Calculated properties

When a Mn atom occupying a Co lattice site (Mn_Co) in L12-ordered CoPt₃ (substituted fraction x = 1/8) is calculated with SevenNet-l3i5 (machine-learned potential), the substitution energy E_sub is -1.0 eV.
We ran r2SCAN-L on Sc substituting for Zr in Zr2Ir6B (P4/mmm) (1 in 8) (remark: doubtful: it includes the strain energy of another functional's geometry) and found that its substitution energy E_sub is 0.1 eV.
When the Rh₃GeBi₂(100) surface (Cmc2₁, no. 36) (5.8 Å thick film) is calculated with HISS, the density of electronic states g(E) within roughly 0.2 eV on either side of the Fermi level is 0.483 states/eV per atom.
When a neutral Al-site vacancy (V_Al) in Zr₂Pd₄ZnAl (P-3m1, no. 164) (vs. pure elements, 72 atoms/cell) is calculated with PBEsol, the formation energy is 2.6 eV.
We ran r2SCAN on Pb₂SiO₄ (dilead silicate) (Pnma, no. 62) and found that its electron effective mass is 0.98 mₑ.
We ran HSE06 on the InGa₃Al₂N₆(100) surface (C2, no. 5) (14.4 Å thick film) and found that its E_vac − E_CBM is 3.7 eV.
When BiNbO₄ (bismuth orthoniobate) (C2/c, no. 15) is calculated with r2SCAN, the E_form is -2.3 eV atom⁻¹.
We ran HSE03 on the InAl₂As₂Sb(100) surface (I-4m2, no. 119) (6.3 Å thick film) and found that its calculated energy band gap is 0.5 eV.
We ran N12 on the GaAlBi₂(11-20) surface (R3m, no. 160) (11.2 Å thick film) and found that its E_vac − E_CBM is 3.7 eV.
We ran PBEsol on a neutral Al antisite on the Mo site (Al_Mo) (site 3 of 3) in NbMo₃Al₂C₂ (P3m1, no. 156) (vs. pure elements, 32 atoms/cell) and found that its formation energy is 1.0 eV.
We ran rev-vdW-DF2 on the (010) surface of PbSn2Te3 (Immm) (15.9 Å film) (remark: doubtful: it includes the strain energy of another functional's geometry) and found that its surface energy σ is 0.3 J m-2.
We ran PBEsol on the ZrCuSiP(100) surface (P4/nmm, no. 129) (5.3 Å thick film) and found that its work function is 4.7 eV.
When V3CrSe8 (R-3m) is calculated with HSE06 (remark: doubtful: the cells may be in different spin or electronic states, so their differences needn't come from the stated change), the magnetic moment per atom is 0.5 μB/atom.
When a neutral Pd-site vacancy (V_Pd) (site 1 of 2) in Pd₃Au (I4/mmm, no. 139) (supercell of 32 atoms, under gold-rich conditions) is calculated with r2SCAN, the formation energy is 1.0 eV.
When Mg₂InCuAl₃Ge₂ (Amm2, no. 38) is calculated with PBEsol, the average volume per atom is 18 Å3/atom.
Measurements on undoped GeTe (distorted rock salt, R3m) find a band gap of 0.6 eV. We ran rev-vdW-DF2 on Be substituting for Ge in alpha-GeTe (R3m) (1 in 16) and found that its calculated maximum bandgap in the neighbourhood of the Fermi energy is 0.497 eV and its calculated HOMO-LUMO gap is 0.497 eV.
When the LiBaInCl₆(11-20) surface (P312, no. 149) (6.6 Å thick film) is calculated with r2SCAN, the IP is 7.6 eV.
When Tl2SnTe5 (Fmmm) is calculated with r2SCAN, the lattice parameter a is 12.05 Å, the b lattice parameter is 12.06 Å and the unit-cell parameter c is 15.34 Å.
When a (100) film of Ba₆CaMg (thickness ≈ 10 Å, indexed as {110} in the underlying tetragonal cell, Eu substituted for the outermost Ca) is calculated with PBEsol, the work function is 2.5 eV.
When Zr₆C₅O (C2/m, no. 12) is calculated with r2SCAN, the density of electronic states g(E) within roughly 0.4 eV on either side of the Fermi level is 0.210 states/eV per atom.
We ran r2SCAN+rVV10 on TiVW₄N₆ (Pm, no. 6) and found that its density of electronic states g(E) within roughly 0.4 eV on either side of the Fermi level is 0.422 states/eV per atom.
When the (11-20) surface of Cd3Zn2SSe4 (R3m) (4.1 Å film) is calculated with PBEsol, the IP is 5.8 eV.
When the CaCo₂BP(100) surface (I4mm, no. 107) (5.4 Å thick film) is calculated with HSE06, the work function is 4.1 eV.
When the CrPdAs(010) surface (Pnma, no. 62) (7.5 Å thick film) is calculated with r2SCAN, the work function is 4.6 eV.
We ran HISS on a (010) film of BeZnTe₂ (~8 Å slab cut parallel to {11-20} of the hexagonal parent structure, with Se occupying the outermost Te sites) and found that its calculated min. direct gap is 3.674 eV.
We ran TM on the AuIn₂Sn₂Sb(11-20) surface (R-3m, no. 166) (10.7 Å thick film) (remark: doubtful: it includes the strain energy of another functional's geometry) and found that its surface energy σ is 0.5 J m-2.
When Ag3Au5Sn (Imm2) is calculated with r2SCAN+SOC, the density of electronic states g(E) within roughly 0.4 eV on either side of the Fermi level is 0.273 states/eV per atom and the ΔH_mix relative to Ag₈Sn (I4/mmm) and Au₈Sn (I4/mmm) is -56.61 meV/atom.
We ran PBEsol on BaYAgTe₃ (Cmcm, no. 63) and found that its 50th-percentile optical transition energy is 3.718 eV.
When a (110) film of CaNbRh2 (about 9 Å thick (on the ordered crystal's own axes), with Sr for the outermost Ca) is calculated with r2SCAN, the calculated energy band gap is 0.0 eV.
We ran r2SCAN on the SrSiAs₂(110) surface (I-42d, no. 122) (10.1 Å thick film) and found that its E_vac − E_CBM is 3.0 eV.
We ran MACE-MPA-0 (machine-learned potential) on the Na₆MgSn₂(001) surface (C2/m, no. 12) (9.2 Å thick film) and found that its surface energy σ is 0.2 J m-2.
We ran r2SCAN on BiScO₃ (bismuth scandium oxide) (R3c, no. 161) and found that its electron effective mass is 0.71 mₑ.